r2SCAN run on Sr4V4O11 (C2, no. 5) finished: formation energy from the elements = -2.97 eV atom⁻¹
r2SCAN run on SrLa2WO7 (P21/c, no. 14) finished: bulk elastic modulus = 106 GPa
r2SCANh run on CaMg3Zn12Se16 (I-4m2, no. 119) finished: formation energy from the elements = -1.06 eV atom⁻¹
r2SCAN run on Ti2GaAl (P4/mmm) finished: net magnetization = 0.00 μ_B/atom
r2SCAN+U run on K3Ni2O4 (Cmcm, no. 63) (remark: the magnetic order is undecided) finished: net magnetization = 0.11 μ_B/atom
r2SCAN+rVV10 run on La4CoCu3 (Pm) finished: net magnetization = 0.00 μ_B/atom
r2SCAN run on Sc2Fe2C3 (C2/m), interstitial He finished: change in total cell magnetisation on addition of one helium atom = 0.00 μB
r2SCAN run on CaSc16Al47(101) surface (I4/mmm, no. 139) finished: E_surf = 1.21 J/m²
the study of a defect (r2SCAN, against HSE06's band edges) run on alpha-BiTaO4, H interstitial defect (H_i) finished: E_f(defect) at EF = (EV + EC)/2 for the most favorable chemical potentials = 0.19 eV
RPBE run on TiV3C (Pnma, no. 62), compare: elements finished: V_RPBE = 12.43 Å^3/atom, formation energy computed using the RPBE functional = -0.253 eV atom⁻¹
r2SCAN+rVV10 run on LiRhTe2 (P-3m1, no. 164) finished: volume = 21.4 Å^3/atom
PBEsol run on Sc2GaTe (Cmcm, no. 63) finished: formation energy from the elements = -0.95 eV atom⁻¹
r2SCAN+rVV10 run on CuZnGaSe3 (I-42d, no. 122) finished: net magnetization = 0.00 μ_B/atom
r2SCAN run on Sc5Hf5Si6 (Amm2) finished: equilibrium crystal shape (ECS) elongation = 1.02, flatness of the minimum-surface-energy crystal shape = 1.227, weighted surface energy of the Wulff shape = 1.82 J/m², 5 nm particle formation energy = -0.519 eV atom⁻¹, Wulff shape sphericity Ψ = 0.95
HSE06+D3 run on As2Se3 (R-3m, no. 166) finished: formation energy from the elements = -0.10 eV atom⁻¹ [observed: As2Se3 (P21/c): formation enthalpy = -85.9 kJ/mol (at 298 K, by fluorine combustion calorimetry)]
r2SCAN run on Li4Pd3Ga (Immm, no. 71) finished: average formation energy E_f for a vacancy set = 0.68 eV